Calculated properties

## tantalum monosulfide (space group #187)
DFT (r2SCAN) results
remark: with most of the surface rearranged
share of the equilibrium shape on {0001}: 28.1 %

## Ba2Sb2O7 (space group #74)
hybrid DFT (HSE06) results
theoretical band gap: 2.93 eV

## Mn2Sb3O6Cl (space group #13)
r2SCAN+U+rVV10 results
volume: 16.6 Å³/atom
lab value: volume = 16.91 Å³/atom (293 K, diffraction)

## bismuth indate (space group #33), start: r²SCAN
G0W0@r2SCAN results
least direct gap by G0W0 from r2SCAN: 4.64 eV
excess of the least direct gap over the band gap by G0W0 from r2SCAN: 0.13 eV

## SrSiN2 (space group #14)
DD-r2SCANH with spin-orbit coupling results
theoretical band gap: 4.94 eV
lab value: optical gap = 4.2 eV (roughly, at an unstated temperature)

## Cu2GaAlTe4 (space group I-42m)
r2SCAN+rVV10 results
density: 5.65 g/cm³
energy above competing phases: 9 meV/atom
cohesive energy: 3.48 eV/atom

## BaCu2Ga(10-14) surface (space group #166)
r2SCAN+rVV10 results
work function: 2.78 eV

## tsumoite (bismuth monotelluride)
DFT-LDA results
density: 8.53 g/cm³
energy above competing phases: 0 meV/atom
states at Fermi level: 0.02 per eV per atom
lab value: density = 8.16 g/cm³ (tsumoite, natural mineral, directly measured)

## Ta4NbC4 (space group #87)
DFT (r2SCAN) results
energy of formation: -0.70 eV/atom

## strontium germanate (space group #221)
an optimally tuned hybrid with spin-orbit coupling results
theoretical band gap: 2.82 eV
lab value: band gap = 2.7 eV (cubic perovskite)

## gupeiite (triiron silicide)
DFT (r2SCAN) results
volume: 11.1 Å³/atom
lab value: volume = 11.24 Å³/atom (diffraction)

## Mg2Si5N8 (space group #31)
DFT (r2SCAN) results
volume: 12.0 Å³/atom

## ditungsten nitride(0001) surface (space group #194)
r2SCAN+rVV10 results
surface energy: 2.92 J/m2

## sodium trithiocarbonate (space group #15)
hybrid DFT (HSE06) results
volume: 22.2 Å³/atom

## LiMnVO4 (space group #63)
r2SCAN+U results
largest atomic moment: 4.19 μB
magnetisation: 0.00 T
lead of parallel spins over the best other order: -10 meV per magnetic atom

## Cd2SnGeAs4 (space group #82), interstitial Fe
the study of a defect (r2SCAN+rVV10, against HSE06's band edges) results
defect's formation energy in mid-gap, under the growth that favours it: 1.72 eV
interstitial's formation energy in mid-gap, from its element: 1.60 eV

## TbFe4Al8 (space group I4/mmm)
DFT (r2SCAN) results
energy of formation: -0.38 eV/atom

## ordered Mg0.2Zn0.8O (space group #36)
DFT (r2SCAN) results
energy of formation: -1.88 eV/atom

## LiSAF (space group #163)
r2SCAN+rVV10 results
shear modulus: 32 GPa
Young's modulus: 84 GPa
lab value: Young's modulus = 109 GPa (trigonal, 300 K)

## Nb3Co2Si (space group #227)
DFT (r2SCAN) results
largest atomic moment: 1.22 μB
magnetisation: 0.32 T
size of the spin polarisation at Fermi level: 22 %
lead of parallel spins over the best other order: 10 meV per magnetic atom

## Ga18O18(AsO4)5(PO4) (space group #1)
r2SCANh results
theoretical band gap with spin-orbit coupling: 4.58 eV
density: 5.16 g/cm³
energy above competing phases: 13 meV/atom

## ordered Hf0.5Zr1.5S3(131) surface (space group #12)
r2SCAN+rVV10 results
work function: 3.86 eV

## Cs2CaV2O7 (space group #14)
r2SCAN+U results
density: 3.90 g/cm³
energy above competing phases: -23 meV/atom

## Zn15Be16SnTe32 (space group #119)
HSEsol results
theoretical band gap with spin-orbit coupling: 1.40 eV
density: 5.48 g/cm³
energy above competing phases: 51 meV/atom